Calculated properties

Nb3WAl2C2 in No. 156
functional: HSE12s
elastic tensor component C33: 326.5 GPa
elastic tensor component C44: 164.6 GPa
Voigt-Reuss-Hill Poisson ratio ν_VRH: 0.233
polycrystalline P-wave velocity: 6.879 km s⁻¹
transverse sound velocity vt of the polycrystalline aggregate: 4.061 km s⁻¹
elastic Debye temperature θD: 555.9 K

niobium metal (Nb) in No. 223
functional: MACE-MPA-0 (machine-learned potential)
bulk modulus B: 163 GPa
measured: Nb (Im-3m): bulk modulus 174.9 GPa (polycrystal, ultrasonic interferometry)